DFT results

WC run on monoclinic Cu2In2Se3S in No. 5, ε_[010] = -0.8%, uniaxial finished: cell volume per atom = 23.8 A^3/atom
HSE06@PBE run on cubic ordered Mg0.75Cd0.25Te in No. 215, shear strain of +2.25% between the [001] and [110] directions finished: computed E_g = 2.44 eV [measured: Mg0.75Cd0.25Te (alloy, F-43m): band gap 2.8 eV (film)]
DFT (r2SCAN) run on ThBi2 in P4/nmm, at 1 GPa finished: lowest optical phonon frequency at Γ (imaginary shown as negative) = 41.60 cm⁻¹
DFT (PBEsol) run on tetragonal Nd2CuO4 in No. 139, (001) plane strained biaxially by -0.75% finished: unit-cell parameter a = 3.863 Å, c-axis lattice parameter = 11.80 Å, calculated density = 7.846 g/cm^3, ⟨d_NN⟩ = 2.136 Å, minimum first-shell coordination distance d_min of Nd = 2.289 Å, longest Nd bond length in the first coordination shell = 2.587 Å [measured: unstrained Nd2CuO4 (I4/mmm): a = 3.943, c = 12.155 Å (X-ray powder diffraction); unstrained Nd2CuO4 (tetragonal, I4/mmm): density 7.3 g/cm³]
DFT (PBEsol) run on trigonal K2PdC2 in No. 164 finished: lowest optical phonon frequency at Γ (imaginary shown as negative) = 52.64 cm⁻¹, mean clamped-ion dielectric constant = 5.670, isotropically averaged refractive index n(λ → ∞) = 2.381
DFT (PBEsol) run on monoclinic Fe3PdNi2 in No. 12 finished: computed E_g = 0.00 eV
DFT (PBE) run on rhombohedral LaGaSc2O6 in No. 146 (remark: doubtful) finished: harmonic mean of the directional hole effective masses = 2.004 m_0
DFT (r2SCAN) run on tetragonal ordered Ta0.5Nb0.5Ru in No. 99, 8 GPa finished: cell volume per atom = 15.4 A^3/atom
DFT (r2SCAN) run on monoclinic Sr2HfRuO6 in No. 12 finished: average DOS within approximately ±0.2 eV of the Fermi level = 0.271 states/eV per atom, spin polarization P close to the Fermi level = -100 %, maximum site-projected spin moment = 1.475 μ_B
DFT (r2SCAN) run on ScIn2GaO6 in P-6m2 finished: lowest optical phonon frequency at Γ (imaginary shown as negative) = 80.41 cm⁻¹
DFT (PBEsol) run on tetragonal NaSbO2 in No. 99, (110) plane strained biaxially by +2% finished: lowest optical phonon frequency at Γ (imaginary shown as negative) = 178.1 cm⁻¹
DFT (PBEsol) run on triclinic Hf2ZrSi3N8 in No. 1, (010) plane strained biaxially by -2% finished: longest Zr bond length in the first coordination shell = 2.212 Å, out-of-plane strain normal to (010) = 1.435 %
HSE06@PBE run on Na2ZnBr4 in Pnma finished: computed E_g = 5.02 eV
DFT (PBEsol) run on rutile SnO2 in P42/mnm, started as rutile finished: unit-cell parameter a = 4.769 Å, c-axis lattice parameter = 3.212 Å, calculated density = 6.851 g/cm^3, ⟨d_NN⟩ = 2.066 Å, minimum Sn–neighbor distance d_min = 2.066 Å [measured: a = 4.738, c = 3.187 Å (diffraction), density 7 g/cm³ (cassiterite, synthetic)]
PBE+D3(BJ) run on monoclinic CuGaI4 in No. 10 finished: cell volume per atom = 30.4 A^3/atom [measured: CuGaI4 (I-4): volume 35.91 Å³/atom (diffraction)]
DFT (PBEsol) run on monoclinic Co2InSb in No. 4, ε_[001] = -0.75%, uniaxial finished: strain energy E_s = 0.380 meV/atom, σ (uniaxial, tension positive) = -1.054 GPa